ZnPbF6 (R-3) by DFT (r2SCAN) (remark: doubtful: two programs disagree under PBEsol) => lattice constant a 5.172 Å; vs expt.: a = 5.21, c = 14.15 Å (diffraction)
B2PAs (P-4m2), -3.6% uniaxial strain along [100] by DFT-LDA => theoretical band gap 0.52 eV
SnPbZnSe3 (P3m1) by PET-MAD-S 1.6 (machine-learned potential) (remark: doubtful: it relaxed to a cell whose proportions differ from the given one's by over 8%) => formation energy -0.53 eV/atom
SnGe3 (Pmn21) by DFT (PBEsol) => formation energy 0.05 eV/atom
TaZrB4 (P6/mmm), 1 + 1 superlattice by DFT (r2SCAN) => resistivity times mean free path, ρλ (along c) 9.877 10⁻¹⁶ Ω m²
Ag4ScY (Cmmm) by PET-OMat-S (machine-learned potential) => shear modulus (Hill average) 30.60 GPa, Young's modulus (Hill average) 81.24 GPa, Poisson's ratio (Hill average) 0.327, longitudinal speed of sound in a polycrystal 3.939 km/s, transverse speed of sound in a polycrystal 1.995 km/s, elastic Debye temperature 243.9 K
face-centered cubic metallic lead by PET-OMAD-S (machine-learned potential) => shear modulus (Hill average) 8.08 GPa, Young's modulus (Hill average) 22.66 GPa, elastic constant C11 44.45 GPa, elastic constant C12 36.13 GPa, elastic constant C44 12.57 GPa, Poisson's ratio (Hill average) 0.403; vs expt.: shear modulus 5.59 GPa (293 K, typical value), Young's modulus 16 GPa (fcc, 298 K), C11 49.5 GPa (fcc, single crystal, 298 K), C12 39 GPa (fcc), C44 14.9 GPa (single crystal), Poisson's ratio 0.44 (polycrystal, 295 K)
GaAlSrS4 (I222) by PET-OMat-S (machine-learned potential) => bulk modulus 36 GPa
GaP (gallium(III) phosphide) (I4mm) by DFT (PBEsol) => density of states within about 0.2 eV of the Fermi level 0.366 states/eV per atom, mean Fermi velocity 8.460 10⁵ m/s, shear modulus (Hill average) 38.94 GPa, Young's modulus (Hill average) 101.9 GPa, elastic constant C11 155.0 GPa, elastic constant C12 95.30 GPa; vs expt.: GaP (F-43m): shear modulus 56.5 GPa, Young's modulus 140 GPa
AlAcK2Se4 (P2/m) by MACE-MPA-0 (machine-learned potential) => shear modulus (Hill average) 17.06 GPa, Young's modulus (Hill average) 43.85 GPa, Poisson's ratio (Hill average) 0.285, longitudinal speed of sound in a polycrystal 3.567 km/s, transverse speed of sound in a polycrystal 1.955 km/s, elastic Debye temperature 208.5 K
Al3NP2 (Imm2), at 15 GPa by hybrid DFT (HSE06) => lattice constant a 3.461 Å, lattice constant b 10.60 Å, lattice constant c 4.829 Å, density 2.941 g/cm³, mean distance to the nearest neighbour 1.998 Å, shortest distance from N to its first shell of neighbours 1.850 Å
TiNb2TaC4 (P3m1) by DFT (PBEsol) => volume 12.4 Å³/atom
cubic cerium dioxide, +1.6% uniaxial strain along [110] by DFT (PBEsol) => lowest optical phonon at the zone centre (negative if imaginary) 268.9 cm⁻¹
Al4TeS5 (P1) by r2SCAN+D3(BJ) (remark: doubtful) => hole mass (harmonic mean over directions) 1.270 m_e
TaNbTiC3 (Imm2) by DFT (PBEsol) (remark: without LO-TO splitting) => highest zone-center phonon frequency 667 cm-1
zinc-blende GaSb (F-43m) by vdW-DF-C09 (remark: without LO-TO splitting) => highest zone-center phonon frequency 226 cm-1; vs expt.: highest zone-centre phonon 226 cm⁻¹ (by Raman scattering, on a bulk sample)